Computed values

Q: What does SevenNet-l3i5 (machine-learned potential) give for cubic HgLi₃ (Fm3̄m)?
A: The V/N is 17.6 Å^3/atom.
Experiment gives it a volume of 17.65 Å³/atom (diffraction).

Task: estimate the r²SCAN result for zinc-blende SnGe.
Answer: DOS within ~0.4 eV of EF 0.036 states/eV per atom